C3H4ON2S (P-1): theory against experiment

Volume
- lab: 10.56 Å³/atom (123 K, diffraction)
- calculated, r²SCAN+rVV10: 9.89 Å³/atom